First-principles data

anti-Ruddlesden-Popper Ba4Sb2O by PET-OMat-S+D3(BJ) (machine-learned potential) -> volume 36 Å³/atom; vs experiment: volume = 33.55 Å³/atom (diffraction)
ordered Sn0.125Si0.875 in P-43m, No. 215, -1% isotropic strain within the (001) plane by PET-OMAD-S (machine-learned potential) -> volume 21 Å³/atom
PbHgSSe in Pmm2, No. 25 by PET-MAD-S 1.6 (machine-learned potential) -> volume 27 Å³/atom
ZrPbSi2O8 in Pmmm, No. 47 by DFT (PBE) -> volume 11 Å³/atom